Calculated properties

Al2CrTi3 (Cmmm) by r²SCAN → volume 15.2 Å³ per atom
PaCu2In (Fm-3m) by r²SCAN → volume 18.3 Å³ per atom
Ga4Ti2Zr (I4/mmm) by r²SCAN → volume 16.5 Å³ per atom
ZrCu2Cs2Se4 (C222) by r²SCAN+rVV10 → volume 28.0 Å³ per atom
TaTi7N8 (Fm-3m) by r²SCAN → volume 9.6 Å³ per atom
Zn2Ge2AsP3 (C2) by r²SCAN+rVV10 → volume 20.3 Å³ per atom
ScSeS (P-1) by r²SCAN+rVV10 → volume 21.1 Å³ per atom
KNdC2O6 (Pmn21) by r²SCAN+rVV10 → volume 13.2 Å³ per atom
Ga2SbP (I-42d) by r²SCAN+rVV10 → volume 23.9 Å³ per atom
(C5H5NBr)(BF4) (C2/c) by r²SCAN → volume 12.2 Å³ per atom [experimental value: volume 12.44 Å³/atom (273 K, diffraction)]
orthorhombic LaS2 by r²SCAN → volume 23.3 Å³ per atom [experimental value: volume 22.93 Å³/atom (diffraction)]
SnTi3O8 (P2) by r²SCAN → volume 10.8 Å³ per atom